First-principles data

Within B3LYP, Ga₂CaSe₂Te₂ (No. 66) ((001) biaxial strain, ε_∥ = +3.6%, ε_⊥ = 0) is found to have a calculated smallest direct gap of 2.231 eV.
PdCaSe₂O₆ (No. 15) was studied in WC, where its calculated band gap equals 1.4 eV.
Co₂RuGeSi₂ (No. 38) was studied in HSE, where its magnetic moment equals 0.3 μB per atom.
Within MACE-MPA-0 (machine-learned potential), Ni₂Ru₃Mo (No. 38) is found to have a volume of 13 Å³ per atom.
Within DFT-LDA, NiPtZr₃Hf₃ (No. 146) (remark: doubtful: it includes the strain energy of another functional's geometry) is found to have a formation energy of -0.3 eV per atom.
RhIrCr₆ (No. 200) was studied in GGA-PBEsol, where its formation energy equals 0.0 eV per atom.
Co₃Si (No. 63) was studied in r²SCAN, where its density equals 8.114 g/cm³, its mean distance to the nearest neighbour equals 2.321 Å, its lattice constant a equals 6.197 Å, its lattice constant b equals 7.348 Å, its lattice constant c equals 3.683 Å and its shortest distance from Co to another atom equals 2.306 Å.
La3CuPbS7 (P63) was studied in sX-LDA, where its calculated band gap equals 1.7 eV.
Within r²SCAN, Ca4Bi2O (I4/mmm) is found to have a volume of 27 Å³ per atom.
SnGa₃Ag₁₂ (No. 123) was studied in PET-OMat-S (machine-learned potential), where its lowest optical phonon at the zone centre (negative if imaginary) equals 35.65 cm⁻¹.
In the lab, Sr2CuO3 (orthorhombic, linear Cu-O chains, Immm) shows a = 12.709, b = 3.914, c = 3.499 Å (powder X-ray diffraction, on the paper's own axes). Within r²SCAN, distrontium cuprate (No. 71) (-1.5% isotropic strain within the (100) plane) is found to have a lattice constant a of 3.551 Å, a lattice constant b of 3.875 Å, a lattice constant c of 12.44 Å, a density of 5.566 g/cm³, a mean distance to the nearest neighbour of 2.109 Å and a shortest distance from Sr to its first shell of neighbours of 2.458 Å.
SrSc2HfO6 (R-3) was studied in GGA-PBEsol, where its bulk modulus equals 140 GPa.
Within r²SCAN, Ta₂BaS₆ (No. 12) (-1% isotropic strain within the (100) plane) is found to have a hole mass (harmonic mean over directions) of 0.583 m_e, an energy relative to the unstrained cell of 1.610 meV/atom and a mean in-plane stress, positive in tension of -0.891 GPa.
Zr₂WNbS₈ (No. 156) (pressure: 1.5 GPa) was studied in GFN1-xTB (tight binding), where its calculated band gap equals 0.0 eV.
Within AM05, InCu₃BaS₄ (No. 40) is found to have an electron effective mass of 0.21 electron masses.
Experimentally, unstrained HgSe (zinc blende, F-43m) has a hole mass of 0.78 m_e. cinnabar-type mercuric selenide (No. 154) (cell parameters taken from HgS) was studied in rev-vdW-DF2, where its hole mass (harmonic mean over directions) equals 0.580 m_e.
Sr2Cu2SnGe3 (Amm2) was studied in HSE, where its calculated band gap equals 0.0 eV.
Within GGA-PBEsol, GeSi₃C₃Sn (No. 156) (uniaxial strain ε = -3% along [0001]) is found to have a volume of 14 Å³ per atom.
Ni₃CoMn₄ (No. 42) was studied in SevenNet-l3i5 (machine-learned potential), where its volume equals 11 Å³ per atom.
When CdSnAs2 (chalcopyrite, I-42d) is measured, the band gap is 0.26 eV. Within WC, CdSnAs2 (Ama2) is found to have a calculated band gap of 0.0 eV.
Within TPSS, PtCo₂Mo (No. 139) (pressure: 10 GPa) is found to have a density of states within about 0.4 eV of the Fermi level of 1.049 states/eV per atom and a largest spin moment on one atom of 1.021 μB.
ZnRbP (No. 187) was studied in GGA-PBEsol, where its lowest optical phonon at the zone centre (negative if imaginary) equals 79.17 cm⁻¹.
Within TM, Cu₂UP₂ (No. 164) ((10-10) biaxial strain, ε_∥ = +2.25%, ε_⊥ = 0) is found to have a magnetic moment of 0.4 μB per atom.
Zn₄Li₅Ta (No. 123) was studied in r2SCAN+rVV10 (remark: doubtful), where its density of states within about 0.2 eV of the Fermi level equals 0.442 states/eV per atom.
Experiment gives Si (Fd-3m) a bulk modulus of 98 GPa (isothermal). diamond cubic Si (Fd-3m) was studied in Tersoff (force field), where its bulk modulus equals 98 GPa.
RbCl₂ (No. 139) was studied in HSE, where its lattice constant a equals 4.628 Å, its lattice constant c equals 21.69 Å, its density equals 2.236 g/cm³, its mean distance to the nearest neighbour equals 2.745 Å, its shortest distance from Cl to its first shell of neighbours equals 2.049 Å and its longest distance from Cl to its first shell of neighbours equals 2.897 Å.
Na2TiN2 (P-3m1) was studied in GGA-PBEsol, where its bulk modulus equals 45 GPa.
Within r²SCAN, NiPt₂Si₃ (No. 160) is found to have a density of states within about 0.2 eV of the Fermi level of 0.368 states/eV per atom.
As measured, Sr3Ti2O7 (I4/mmm) has a = 3.898, c = 20.341 Å (powder, 300 K, X-ray diffraction). Ruddlesden–Popper Sr3Ti2O7 (I4/mmm) was studied in HSE, where its density equals 5.069 g/cm³, its mean distance to the nearest neighbour equals 2.106 Å, its lattice constant a equals 3.895 Å, its lattice constant c equals 20.32 Å and its mean distance from the Ti site to its 6 nearest neighbours equals 1.952 Å.
Within GGA-PBEsol, BeNaKGeCl₆ (No. 146) (-2% isotropic strain within the (0001) plane) is found to have an energy relative to the unstrained cell of 1.788 meV/atom, a mean in-plane stress, positive in tension of -0.439 GPa and a hole mass (harmonic mean over directions) of 3.515 m_e.
CuPtWNb (No. 25) (pressure: 16 GPa) was studied in r²SCAN, where its density of states within about 0.2 eV of the Fermi level equals 0.612 states/eV per atom and its mean Fermi velocity equals 4.296 10⁵ m/s.
NiRuTiHf (No. 99) was studied in SevenNet-l3i5 (machine-learned potential), where its formation energy equals -0.6 eV per atom.